PBE+U run on orthorhombic Rb2Ni6O7 [Pnnm] finished: lattice constant a = 9.869 Å, lattice constant b = 9.984 Å, lattice constant c = 3.952 Å
DFT (PBEsol) run on tetragonal Sr2TiN2Br2 [I4/mmm], -1.6% uniaxial strain along [001] finished: volume = 19.3 Å³ per atom
DFT (PBEsol) run on hexagonal LaRh3Ga2 [P6/mmm], +2% biaxial strain in the (0001) plane, other dimensions held (remark: doubtful) finished: energy relative to the unstrained cell = 12.46 meV/atom
DFT (r2SCAN) run on tetragonal TiNiAl2 [I4/mmm], +1.5% uniaxial strain along [001] finished: density of states within about 0.2 eV of the Fermi level = 0.610 states/eV per atom, mean Fermi velocity = 3.150 10⁵ m/s, spin polarisation near the Fermi level = 41.28 %, largest spin moment on one atom = 1.160 μB
DFT (PBE) run on hexagonal Au2In [P63/mmc] finished: density of states within about 0.2 eV of the Fermi level = 0.238 states/eV per atom
DFT (PBEsol) run on LaSc2LuO6 [R3] finished: mean electron mass = 1.38 electron masses
DFT (LDA) run on cubic lead fluoride (PbF2) [Fm-3m], at 2.5 GPa finished: mean electron mass = 0.67 electron masses
DFT (PBEsol) run on Mg2STe [P3m1], -1% biaxial strain in the (11-20) plane finished: lowest optical phonon at the zone centre (negative if imaginary) = 58.76 cm⁻¹
DFT (PBE) run on Al3PAs2 [C222] finished: density = 3.198 g/cm³, mean distance to the nearest neighbour = 2.429 Å, lattice constant a = 5.659 Å, lattice constant b = 16.97 Å, lattice constant c = 5.660 Å
DFT (PBE) run on tetragonal LaAgPb5 [P4/mmm] finished: volume = 31.0 Å³ per atom
SevenNet-0 (machine-learned potential) run on orthorhombic Nb2P5 [Pnma], -0.5% biaxial strain in the (001) plane finished: volume = 16.0 Å³ per atom
DFT (LDA) run on monoclinic GaIn2BN4 [Cm] (remark: doubtful: it includes the strain energy of another functional's geometry) finished: energy of formation = -0.41 eV per atom
DFT (r2SCAN) run on orthorhombic Sn2HfTiO6 [Amm2] finished: density = 6.898 g/cm³, mean distance to the nearest neighbour = 1.967 Å, lattice constant a = 7.841 Å, lattice constant b = 5.767 Å, lattice constant c = 5.960 Å, mean distance from the Sn site to its 5 nearest neighbours = 2.442 Å
DFT (LDA) run on Mg2Zn5O7 [R3m], at 16 GPa finished: volume = 10.6 Å³ per atom
PET-OMAD-S (machine-learned potential) run on rock-salt zirconium nitride [Fm-3m], +2.4% biaxial strain in the (001) plane, other dimensions held finished: lowest optical phonon at the zone centre (negative if imaginary) = 437.8 cm⁻¹
DFT (PBE) run on orthorhombic WMoGe2Si2 [Amm2], +1% biaxial strain in the (001) plane finished: energy relative to the unstrained cell = 3.715 meV/atom, mean in-plane stress, positive in tension = 4.136 GPa
MACE-MPA-0 (machine-learned potential) run on LaScO3 [P3m1] finished: volume = 14.3 Å³ per atom [expt.: LaScO3 (Pnma): volume = 13.31 Å³/atom (diffraction)]
LDA (VWN) run on trigonal TaMoS3Te [P3m1] finished: density of states within about 0.2 eV of the Fermi level = 0.549 states/eV per atom
DFT (LDA) run on tetragonal TiGeO4 [P-421m] finished: hole mass (harmonic mean over directions) = 1.701 m_e
PBEsol+D3(BJ) run on cubic Li2AgSn [F-43m] finished: calculated band gap = 0.00 eV
optB86b-vdW run on HfSi3O8 [P-4] (remark: doubtful: it includes the strain energy of another functional's geometry) finished: energy of formation = -3.00 eV per atom
DFT (PBEsol) run on rhombohedral barium titanate [R3m] finished: volume = 12.7 Å³ per atom [expt.: volume = 12.83 Å³/atom (diffraction)]
PBE+D3(BJ) run on trigonal antimony triiodide, +1% biaxial strain in the (0001) plane finished: strain normal to the (0001) plane = -0.620 %
vdW-DF2 run on WMoO2S2 [P-6m2] finished: density of states within about 0.2 eV of the Fermi level = 0.170 states/eV per atom, shear modulus (Hill average) = 30.66 GPa, Young's modulus (Hill average) = 80.09 GPa, elastic constant C11 = 266.8 GPa, elastic constant C12 = 76.37 GPa, elastic constant C13 = 13.45 GPa